monoclinic CuMnO2 (space group C2/m, #12) was studied in r2SCAN, where its C33 equals 398 GPa, its C44 equals 30.0 GPa and its C66 equals 43.9 GPa.
Within HSEsol, cubic TmPt2 (space group Fd-3m, #227) is found to have a formation energy per atom of -1.24 eV atom⁻¹.
Within SCAN, monoclinic TaPt3 (space group P2_1/m, #11) is found to have an a-axis lattice constant of 4.859 Å, a unit cell dimension b of 5.514 Å, a lattice constant c of 9.261 Å and a unit-cell angle β of 100.74 degrees.
3R-CuFeO2 was studied in revPBE, where its formation energy per atom equals -0.82 eV atom⁻¹. Experimentally, it has a formation enthalpy of -512.9 kJ/mol (298 K, Kubaschewski's thermochemical tables).
Within RPBE, Zr2Ag (space group I4/mmm) is found to have a volume per atom of 22.1 Å³ per atom. Measurements on Zr2Ag (I4/mmm) find a volume of 21.08 Å³/atom (diffraction).
Within BEEF-vdW, cubic Tl3VS4 (space group I-43m, #217) is found to have a volume per atom of 29.4 Å³ per atom. In experiments on Tl3VS4 (I-43m), the volume is 26.41 Å³/atom (diffraction).
V2AlC MAX phase (space group P6_3/mmc, #194) was studied in LDA, where its speed of sound for longitudinal waves equals 8.72 km/s, its transverse acoustic velocity equals 5.36 km/s and its characteristic Debye temperature Θ equals 781 K. Experiment gives it a longitudinal speed of sound of 7.989 km/s (polycrystal, ultrasonic speeds of sound), a transverse speed of sound of 4913 m/s (211 MAX phase) and a Debye temperature of 681 K (211 MAX phase, calorimetric).
Within G0W0 and the Bethe-Salpeter equation, for the lowest exciton, which may be dark or indirect, RbPb2Br5 (space group I4/mcm) (on the r2SCAN+rVV10 structure) (remark: estimated for the indirect exciton, with the direct one at 4.51 eV) is found to have a theoretical optical band gap of 4.36 eV. When it is measured, the optical gap is 3.51 eV (tetragonal layered, powder, optical absorption spectroscopy).
hexagonal Be (space group P6_3/mmc, #194) was studied in revTPSS, where its G_iso equals 161 GPa, its isotropic Young's modulus equals 336 GPa, its isotropic Poisson's ratio equals 0.0450, its C11 equals 317 GPa, its C12 equals 27.3 GPa and its C13 equals 8.9 GPa. Measurements on it find a shear modulus of 145 GPa (hcp, polycrystal, 298 K, hot extruded from powder, textured, torsion test), a Young's modulus of 290 GPa (293 K), a Poisson's ratio of 0.05 (isotropic), a C11 of 292.3 GPa (single crystal, 298 K, adiabatic), a C12 of 26.7 GPa (hcp, single crystal) and a C13 of 14 GPa (hcp, single crystal, 298 K).
Within optB86b-vdW, LiBaB9O15 (space group R-3c) is found to have an a-axis lattice constant of 11.003 Å and a lattice constant c of 17.139 Å. Measurements on LiBaB9O15 (R-3c) find a = 10.982, c = 17.067 Å (diffraction).
Hf2InC MAX phase (space group P6_3/mmc, #194) was studied in HSEsol, where its volume per atom equals 17.2 Å³ per atom.
Within revPBE, hcp Tb is found to have a C33 of 77.2 GPa, a C44 of 22.8 GPa and a C66 of 23.3 GPa. In experiments on it, the C33 is 74.4 GPa (hexagonal, single crystal, 298 K) and the C44 is 21.75 GPa (α, close-packed hexagonal, single crystal, 300 K).